DFT results

| Crystal | Symmetry | Case | Functional | Remark | Result | observed |
|---|---|---|---|---|---|---|
| Rb₂LiIrI₄Br₂ | #12 | - | PBEsol | - | hole conductivity effective mass (directional harmonic mean) 1.720 m_e; highest Γ-point phonon frequency of the simulation cell 320.9 cm-1; energy relative to the composition-weighted average of Rb₂LiIrBr₆ and Rb₂LiIrI₆ in their P3̄m1 forms -0.367 meV atom⁻¹ | - |
| TlSbF4 | C2 | - | r2SCAN | - | V/N 19 Å^3/atom | TlSbF4 (P21/c): volume 18.04 Å³/atom (diffraction) |
| HfNb₂VC₄ | #139 | - | WC | - | density of states within about 0.2 eV of the Fermi energy 0.402 states/eV per atom | - |
| MgTlBiCl₆ | #149 | - | PBEsol | - | ε(0) 11 | - |
| CaLaCoCu | C2 | - | r2SCAN | - | V/N 23 Å^3/atom | - |
| Cd₃Pt₂Au | #123 | - | HSE06 | - | calculated energy gap 0.0 eV | - |
| InGa₂Al₂P₅ | #119 | - | r2SCAN | - | hole conductivity effective mass (directional harmonic mean) 0.300 m_e; shear modulus (VRH average) 49.55 GPa; modulus of elasticity (Hill average) 124.5 GPa; elastic stiffness c11 161.1 GPa; elastic stiffness c12 31.65 GPa | - |
| AlGaO₂ | #44 | - | r2SCAN+D3(BJ)-ATM | - | mean clamped-ion dielectric constant 4.035; direction-averaged n(0) 2.009 | - |
| ScGa₂Al₂N₅ | #160 | under biaxial strain of -1% in the (0001) plane | r2SCAN | - | E(ε) − E(0) 3.116 meV atom⁻¹; direction-averaged in-plane stress σ_ip (positive for tension) -4.382 GPa | - |
| Ba₃CaTe₄ | #65 | - | PBEsol | doubtful | electron effective mass m* 0.36 m_e | - |
| GeHgSe₂ | #160 | at the lattice parameters of SnHgSe₂ | LDA | - | calculated energy gap 0.2 eV | - |
| ilmenite sodium metaniobate | - | under biaxial strain of +2% in the (0001) plane | r2SCAN | - | ε(0) 15 | unstrained NaNbO3 (Pbcm): static permittivity 600 (single crystal) |
| ZrCuSn | #186 | under biaxial strain of +1.5% in the (0001) plane | MGGAC | doubtful | density of states within about 0.2 eV of the Fermi energy 0.326 states/eV per atom | - |
| Ca₂Bi₂O₇ | #2 | - | PBEsol | doubtful | mean clamped-ion dielectric constant 4.992; direction-averaged n(0) 2.234 | - |
| Ta2O5 | Cmmm | at 1.5 GPa | PBEsol | - | V/N 14 Å^3/atom | Ta2O5 (Pmmm) at ambient pressure: volume 12.73 Å³/atom (diffraction) |
| Ta₃In | #123 | - | PET-MAD-S 1.6 (machine-learned potential) | - | bulk modulus K 143 GPa | - |
| Sc₂HfZrN₂O₄ | #5 | - | MS1 | - | calculated energy gap 2.6 eV | - |
| Mn₂AlPd₉ | #164 | - | r2SCAN+rVV10 | - | enthalpy of formation -0.5 eV per atom | - |
| Pt₅S₃Se₅Te₂ | #156 | under 4 GPa | r2SCAN+D3(BJ) | - | V/N 19 Å^3/atom | - |
| In₄AsP₃ | #221 | under uniaxial strain of -1% in the [110] direction | GFN1-xTB (tight binding) | - | E(ε) − E(0) 0.358 meV atom⁻¹; σ (uniaxial, tension positive) -0.633 GPa | - |
| MgSiP2O8 | C2/m | - | PBEsol | - | hole conductivity effective mass (directional harmonic mean) 1.712 m_e; shear modulus (VRH average) 79.43 GPa; modulus of elasticity (Hill average) 188.1 GPa; Poisson's ratio (Hill) 0.184; v_L (polycrystal) 7.844 km/s | - |
| CoB | P-6m2 | - | LDA | - | calculated energy gap 0.0 eV | CoB (Pnma): band gap 0 eV (a metal, no gap) |
| AgIn₃As₂Te₂ | #115 | - | optB86b-vdW | doubtful: it includes the strain energy of another functional's geometry | enthalpy of formation -0.2 eV per atom | - |
| NbMoW10 | P-1 | - | r2SCAN | without LO-TO splitting | ω_max(Γ) 272 cm-1 | - |